Simulation summary

1. LuSeCl (Pbcn, No. 60): r2SCAN+D4 calculated band gap 2.67 eV
2. HgAsS3 (P-1, No. 2), start: r²SCAN: GW (G₀W₀@r2SCAN) calculated band gap 2.38 eV
3. Ta2AgLaO7 (I-4m2, No. 119): DD-r2SCANH with spin-orbit coupling calculated band gap 3.67 eV
4. Na2BaH3Br (I4mm): DFT-r2SCAN calculated band gap 3.63 eV
5. TaSr2O3N (Immm, No. 71): DFT-HSE06 calculated band gap 1.83 eV
6. VLiFr2O4 (Cmc2_1, No. 36): DFT-HSE06 calculated band gap 5.57 eV
7. Ag3BO3 (R32): DFT-HSE06 calculated band gap 0.00 eV
8. K3SnS3 (C2/m): DFT-HSE06 calculated band gap 3.17 eV
9. cubic Na3PSe4 (I-43m): DD-r2SCANH with spin-orbit coupling calculated band gap 2.61 eV
10. HfScN2 (Fd-3m, No. 227): DFT-r2SCAN calculated band gap 0.00 eV
11. NaW2O6F (Imma): DFT-r2SCAN calculated band gap 1.01 eV
12. GaF3 (R-3c): HSE06+D3 calculated band gap 7.74 eV; vs experiment: band gap = 9.8 eV
13. Li2MgSnTe4 (I-4): DFT-r2SCAN calculated band gap 1.56 eV
14. Ca3MgTiN4 (Pnna): DFT-r2SCAN calculated band gap 2.57 eV
15. GaCsTe2 (C2/c, No. 15): DD-r2SCANH with spin-orbit coupling calculated band gap 2.48 eV
16. ZnNb5Zr2 (P4mm, No. 99): DFT-r2SCAN calculated band gap 0.00 eV
17. Ga2Cu2Se3S (C2, No. 5): DFT-HSE06 calculated band gap 1.55 eV; vs experiment: CuGaS0.5Se1.5 (alloy, I-42d): optical gap = 1.67 eV (absorption)
18. YPTe (Pnma, No. 62): DFT-HSE06 calculated band gap 0.46 eV
19. RhThC2 (Amm2, No. 38): DFT-r2SCAN calculated band gap 0.00 eV
20. Be4P2Te (P3m1): DFT-HSE06 calculated band gap 0.86 eV
21. TlMg (R-3m, No. 166): DFT-r2SCAN calculated band gap 0.00 eV; vs experiment: TlMg (Pm-3m): band gap = 0 eV (a metal, no gap)
22. TlBr (Cmcm, No. 63): r2SCAN+rVV10 calculated band gap 2.37 eV; vs experiment: TlBr (Pm-3m): band gap = 2.7 eV
23. BiAgSCl2 (Cmcm, No. 63): DD-r2SCANH with spin-orbit coupling calculated band gap 1.85 eV
24. Ni2Ac2I (R-3m, No. 166): DFT-PBE calculated band gap 0.00 eV
25. InPt2S3 (P-3m1, No. 164): DFT-r2SCAN calculated band gap 0.00 eV
26. NbBiO4 (C2/c, No. 15): DFT-HSE06 calculated band gap 3.65 eV; vs experiment: NbBiO4 (Pnna): band gap = 3.08 eV (powder, diffuse reflectance)
27. GaGeSiAs (R3m, No. 160): DD-r2SCANH with spin-orbit coupling calculated band gap 1.25 eV
28. CrLiF4 (Cmmm, No. 65): DFT-r2SCAN calculated band gap 2.75 eV
29. Zr2AsTe2 (R-3m, No. 166): rev-vdW-DF2 calculated band gap 0.00 eV
30. NaTlAl2Se4 (I422): r2SCAN+rVV10 calculated band gap 2.88 eV
31. Ruddlesden–Popper SnCs2I4: DFT-HSE06 calculated band gap 1.17 eV
32. RbSnSb (P63mc): DFT-HSE06 calculated band gap 0.67 eV